- rhombohedral LiFeF6 in R-3: PBE+U magnetic moment 0.0 μB/atom
- hexagonal ThCo3Zn2 in P6/mmm, double counting: fixed, kelvin: 600: PBEsol+DMFT at 600 K with a fixed double counting, paramagnetic paramagnet's gap by DMFT 0.0 eV, mass enhancement by DMFT 1.9, electronic heat capacity coefficient γ by DMFT, per formula unit 32.9 mJ/(mol K²), paramagnet's largest lasting local moment along one axis by DMFT 0.5 μB, largest instantaneous local moment along one axis by DMFT 1.51 μB
- tetragonal CdCrF4 in I4/mcm: r²SCAN+U (remark: the magnetic order is undecided) largest atomic moment 3.09 μB, magnetisation 0.61 T, lead of parallel spins over the best other order 0.0 meV per magnetic atom
- orthorhombic BaSrPtH6 in C222_1: DFT-r2SCAN density 5.91 g/cm³, energy above competing phases 9 meV/atom, cohesive energy 3.28 eV/atom
- orthorhombic VPd2 in Immm, no spin: DFT-r2SCAN density 10.35 g/cm³, cohesive energy 4.56 eV/atom, states at Fermi level 0.81 per eV per atom
- FeI2 in P-3m1: r²SCAN+U+rVV10 volume 32 Å³/atom
- chalcopyrite AgAlS2 in I-42d: an optimally tuned hybrid (PBE-based) tuned share of exact exchange at short range 32.2 %, spread of the Wannier function that it's tuned on 2.02 Å²
- trigonal SrMn(PO4)2 in P-3, ion: Li, by: interstitial, directions: 1: a learned potential (on structures that it relaxed and DFT didn't) migration barrier for interstitial Li along the easiest path, by a learned potential 1.53 eV
- tetragonal CeOs4B4 in P4_2/n: DFT-r2SCAN volume 13 Å³/atom
- orthorhombic Ba2FeInO5 in Imma: r²SCAN+U magnetic moment 0.0 μB/atom
- rhombohedral KPtSi2 in R-3m: r²SCAN+rVV10 formation energy -0.4 eV/atom
- orthorhombic MgMnCu2P2 in Pmn2_1: DFT-r2SCAN volume 14 Å³/atom
- FeTcO3 in Pna21: r²SCAN+U formation energy -1.6 eV/atom
- hexagonal Ho5Tl4 in P6_3/mcm: DFT-PBE density 10.91 g/cm³, energy above competing phases -5 meV/atom, states at Fermi level 0.76 per eV per atom
- orthorhombic BiXeBr3 in Cmc2_1: DFT-r2SCAN formation energy -0.6 eV/atom
- hexagonal USi3O9 in P-6c2: r²SCAN+rVV10 volume 16 Å³/atom
- orthorhombic Fe2S3 in Cmc2_1: DFT-r2SCAN density 3.20 g/cm³, energy above competing phases 77 meV/atom, cohesive energy 4.10 eV/atom [measured: Fe2S3 (phase not stated): density = 4.3 g/cm³ (293 K)]
- rhombohedral Li2CoCrO4 in R-3m: PBE+U formation energy -2.0 eV/atom
- FeVO4·H2O in P-1: r²SCAN+U magnetic moment 0.0 μB/atom
- tetragonal KMgP in P4/nmm: DFT-HSE06 calculated band gap 2.5 eV
- orthorhombic NaYBeS3 in Cmcm: DFT-HSE06 volume 21 Å³/atom
- RbLi2NbS4 in I-42m: DFT-r2SCAN magnetic moment 0.0 μB/atom
- triclinic S8O in P-1: rev-vdW-DF2 density 2.09 g/cm³, energy above competing phases 61 meV/atom [measured: S8O (Pca21): density = 2.13 g/cm³]
- orthorhombic CeHgF6 in Pmn2_1: DFT-r2SCAN volume 13 Å³/atom
- monoclinic ordered GeSe0.5S0.5 in P2_1/m: HSE06+D3 calculated band gap 1.6 eV [measured: GeSe0.5S0.5 (alloy, Pnma): band gap = 1.38 eV (polarised absorption and photoreflectance)]
- rhombohedral Mn2VF6 in R3: r²SCAN+U formation energy -2.9 eV/atom
- tetragonal TiOF in P4/mmm, element: Li: the filling of voids (the only filling that fitted) Li atoms taken up per formula unit 1
- triclinic Bi2AlS2Br5 in P-1: r²SCAN+D4 magnetic moment 0.0 μB/atom
- Na2MgSiO4 in Pc: DFT-r2SCAN magnetic moment 0.0 μB/atom
- cubic Mg3MnS4 in Pm-3m, double counting: following, kelvin: 600: PBEsol+DMFT at 600 K magnetic ions' share of the states at the poorer edge of that gap 1 %
- tetragonal BaNi2Pb in P4mm: DFT-r2SCAN calculated band gap 0.0 eV
- hexagonal KTlPb in P6_3/mmc: DFT-HSE06 calculated band gap 0.0 eV